{"formula": "SrGaSiH", "sg": "P3m1", "case": "(11-20) surface, 6.3 Å film", "xc": "r²SCAN", "electron affinity (EA) [eV]": 3.87}
{"formula": "Hf2ZrS6", "sg": "C2/m", "xc": "PET-OMAD-S+D3(BJ) (machine-learned potential)", "remark": "without LO-TO splitting", "top zone-centre optical mode [cm^-1]": 336}
{"formula": "AlB2-type NbB2", "sg": "P6/mmm", "case": "(10-11) surface, 4.2 Å film", "xc": "r²SCAN", "calculated VBM–CBM gap [eV]": 0.00, "experiment": "bulk NbB2 (P6/mmm): band gap = 0 eV (a metal, no gap)"}
{"formula": "In2Ga2AlAs5", "sg": "R3m", "xc": "PET-OMAD-S (machine-learned potential)", "frequency of the lowest Γ-point optical mode (negative values denote imaginary frequencies) [cm^-1]": 33.39}
{"formula": "PtSTe", "sg": "P-3m1", "xc": "rev-vdW-DF2", "N(E) within ~0.4 eV of EF [states/eV per atom]": 0.402}
{"formula": "Na2SnBi5", "sg": "I4/mmm", "xc": "r²SCAN", "volume [Å³/atom]": 29.4}
{"formula": "BP", "sg": "P63/mmc", "case": "sheet, 2 layers", "xc": "rSCAN", "calculated smallest valence-to-conduction band gap at the same k-point [eV]": 0.567, "experiment": "BP (F-43m): smallest direct gap = 4.25 eV (film, photo- and electroreflectance)"}
{"formula": "AgCu2Sn", "sg": "P21/m", "xc": "LDA", "N(E) within ~0.2 eV of EF [states/eV per atom]": 0.283}
{"formula": "Bi2Sb2Se3Te3(0 1 0)", "sg": "Cm", "case": "4.2 Å film", "xc": "GGA-PBE", "surface energy γ [J m⁻²]": 0.14}
{"formula": "W2Mo2SeS7", "sg": "Cm", "case": "neutral S vacancy (site 1 of 7), 24-atom cell, from the pure elements", "xc": "GGA-PBE", "remark": "doubtful: it includes the strain energy of another functional's geometry", "formation enthalpy [eV]": 2.93}
{"formula": "AlP", "sg": "Pa-3", "case": "neutral P vacancy, 32-atom cell, Al-rich", "xc": "RPBE", "remark": "doubtful: it includes the strain energy of another functional's geometry", "formation enthalpy [eV]": 2.13}
{"formula": "CsCl-type RhAl", "xc": "r²SCAN", "a [angstrom]": 2.977, "density [g/cm^3]": 8.171, "average nearest-neighbor distance [angstrom]": 2.579, "mean Rh–neighbor distance (8 nearest neighbors) [angstrom]": 2.579, "experiment": "a = 2.99 Å (CsCl type), density = 8.1 g/cm³ (X-ray)"}
{"formula": "WMoS2Te2", "sg": "P3m1", "case": "neutral W-on-Mo antisite, 24-atom cell", "xc": "HSE06@PBE", "calculated largest energy gap near the Fermi level [eV]": 0.863, "calculated energy gap between occupied and unoccupied states [eV]": 0.863}
{"formula": "rock-salt AgBr(0 0 1)", "case": "8.8 Å film", "xc": "GGA-PBE", "VBM depth below vacuum [eV]": 5.49, "experiment": "AgBr (Fm-3m): ionisation energy = 6 eV (photoemission threshold)"}
{"formula": "RuIrGe2", "sg": "Pmn21", "xc": "GGA-PBE", "calculated VBM–CBM gap [eV]": 0.00}
{"formula": "Bi2PCl2I", "sg": "Pmn21", "case": "sheet, 1 layer", "xc": "SevenNet-l3i5+D3(BJ) (machine-learned potential)", "cleaving energy [J m⁻²]": 0.33}